Q: What does r2SCAN+rVV10 give for orthorhombic AsGe<sub>2</sub>In [Pmm2]?
A: The bulk modulus is 63 GPa.

Task: estimate the r2SCAN+U result for Ba2Sr4PbFe4O10Cl6 [P4/mmm].
Answer: largest atomic moment 3.81 μB, magnetisation 0.00 T and lead of parallel spins over the best other order -278 meV per magnetic atom

Task: estimate the DFT-HSE06 result for orthorhombic GeMgO<sub>4</sub>Zn [Imma].
Answer: calculated band gap 4.0 eV

Task: estimate the DFT-r2SCAN result for the cubic GaLi<sub>6</sub>N<sub>4</sub>Sc(1 1 0) surface [I2<sub>1</sub>3].
Answer: surface energy 1.4 J/m²

Task: estimate the r2SCAN+rVV10 result for trigonal Cl<sub>8</sub>Ge<sub>5</sub>Te<sub>6</sub> [P-3].
Answer: bulk modulus 14 GPa

Task: estimate the r2SCAN+rVV10 result for Cs2TeSe2 [Cmc21].
Answer: formation energy -1.0 eV per atom

Q: What does DFT-r2SCAN give for Al2SnO5 [C2/c]?
A: The magnetic moment is 0.0 μB per atom.

Q: What does DFT-r2SCAN give for cubic Hf<sub>16</sub>N<sub>15</sub> [Im-3m]?
A: The magnetic moment is 0.0 μB per atom.

Q: What does DFT-r2SCAN give for cubic PbSi [F-43m]?
A: The magnetic moment is 0.0 μB per atom.

Task: estimate the DFT-r2SCAN result for the cubic Ir<sub>2</sub>Si(1 1 0) surface [Fm-3m].
Answer: surface energy 2.2 J/m²

Q: What does r2SCAN+rVV10 give for the orthorhombic FeSSe(0 1 0) surface [Pmn2<sub>1</sub>] (nonmagnetic calculation)?
A: The surface energy is 1.4 J/m².

Task: estimate the G₀W₀@r2SCAN result for WTe2 [P63/mmc].
Answer: electrons' onset of fast impact ionisation by G0W0 3.4 eV, calculated band gap by G0W0, as the ionisation rates use it 0.86 eV, holes' onset of fast impact ionisation by G0W0 3.3 eV and lifetime of electrons 15 eV above the conduction bottom by G0W0 0.56 fs
As measured, WTe2 (1T', 6-layer polytype) has a band gap of 0.06 eV (quantum spin Hall monolayer on bilayer graphene/6H-SiC, scanning tunneling spectroscopy).

Q: What does DFT-r2SCAN give for the (110) surface of ScSbTe [P4/nmm]?
A: The work function is 4.5 eV.

Q: What does HSE06+D3 give for hexagonal MoSSe [P6<sub>3</sub>mc]?
A: The calculated band gap is 1.1 eV.
In the lab, MoSSe (P3m1) shows an optical gap of 1.68 eV (film, 1 layer, photoluminescence).

Q: What does DFT-r2SCAN give for cubic CoGaLiNb [F-43m]?
A: The shear modulus is 97 GPa and the Young's modulus is 243 GPa.

Q: What does the Bethe-Salpeter equation for an X-ray absorption spectrum (on r2SCAN's bands) give for LiBe5NOF12 [P1]?
A: The cross-section at the first peak of the N K edge by the Bethe-Salpeter equation is 16.73 Mb.

Task: estimate the r2SCAN+rVV10 result for monoclinic STe<sub>8</sub> [C2] (temperature: 300).
Answer: lattice thermal conductivity in its best direction at 300 K by the Boltzmann equation in r2SCAN 1.65 W/(m K), mean lattice thermal conductivity with one isotope of each element at 300 K by the Boltzmann equation in r2SCAN 1.11 W/(m K), share of the heat-carrying phonons' scattering that is by four-phonon collisions at 300 K by the Boltzmann equation in r2SCAN 6.8 %, free path beyond which half of the heat is carried at 300 K by the Boltzmann equation in r2SCAN 24.1 nm, lattice thermal conductivity along a at 300 K by the Boltzmann equation in r2SCAN 1.35 W/(m K) and lattice thermal conductivity along b at 300 K by the Boltzmann equation in r2SCAN 0.79 W/(m K)

Q: What does Boltzmann equation in r2SCAN give for rhombohedral As<sub>3</sub>LaLi<sub>6</sub> [R-3m] (temperature: 300)?
A: The mean lattice thermal conductivity at 300 K by the Boltzmann equation in r2SCAN is 2.13 W/(m K), the lattice thermal conductivity in its worst direction at 300 K by the Boltzmann equation in r2SCAN is 1.84 W/(m K), the ratio of the best direction's lattice thermal conductivity to the worst's at 300 K by the Boltzmann equation in r2SCAN is 1.24, the mean width of the phonons, as a share of their frequency, at 300 K by the Boltzmann equation in r2SCAN is 4.50 % and the share of the lattice thermal conductivity that is tunnelling between modes at 300 K by the Boltzmann equation in r2SCAN is 17.00 %.

Q: What does DFT-r2SCAN give for the orthorhombic HfNZr(3 1 0) surface [Cmmm]?
A: The surface energy is 2.0 J/m².

Task: estimate the DFT-r2SCAN result for the cubic INaO<sub>6</sub>Pb<sub>2</sub>(1 0 0) surface [Pa-3].
Answer: surface energy 0.6 J/m²

Q: What does DFT-r2SCAN give for the tetragonal GaIn<sub>2</sub>Li<sub>3</sub>Te<sub>6</sub>(1 0 6) surface [I-42d]?
A: The surface energy is 0.3 J/m².

Q: What does r2SCAN+rVV10 give for orthorhombic BaTe<sub>3</sub>Zr [Pnma]?
A: The bulk modulus is 46 GPa.

Task: estimate the DFT-HSE06 result for tetragonal AlGeH<sub>4</sub>NO<sub>4</sub> [I-4].
Answer: calculated band gap 6.0 eV

Task: estimate the r2SCAN, intrinsic part, bands filled at 300 K result for monoclinic C<sub>2</sub>Ta<sub>3</sub>Ti [Pm].
Answer: spin Hall conductivity in r2SCAN -739 ħ/e S/cm and spin Hall conductivity in r2SCAN with the spin along its own flow 228 ħ/e S/cm

Q: What does DFT-PBEsol give for YFe3IrAs12 [R-3]?
A: The formation energy is -0.5 eV per atom.

Q: What does DFT-r2SCAN give for hexagonal HfLuO<sub>3</sub>Ta [P-6]?
A: The volume is 12 Å³ per atom.

Q: What does HSE06+D3 give for Li2SrSiTe4 [I-42m]?
A: The volume is 28 Å³ per atom.

Q: What does DFT-PBEsol give for rhombohedral Mg<sub>2</sub>Rh<sub>3</sub>Sb [R-3m]?
A: The density is 7.77 g/cm³, the energy above competing phases is 216 meV/atom and the states at Fermi level is 0.63 per eV per atom.

Q: What does r2SCAN+rVV10 give for InSbSe [Pnma]?
A: The formation energy is -0.5 eV per atom.

Task: estimate the DFT-r2SCAN result for MgGa2GeN4 [I-42m].
Answer: calculated least direct gap 2.62 eV

Task: estimate the DFT-r2SCAN result for orthorhombic CuFeNiPt [Pmmm].
Answer: largest atomic moment 3.33 μB, magnetisation 1.03 T, size of the spin polarisation at Fermi level 62 % and lead of parallel spins over the best other order 15 meV per magnetic atom

Task: estimate the r2SCAN+rVV10 result for orthorhombic AgBaDyTe<sub>3</sub> [Cmcm].
Answer: bulk modulus 41 GPa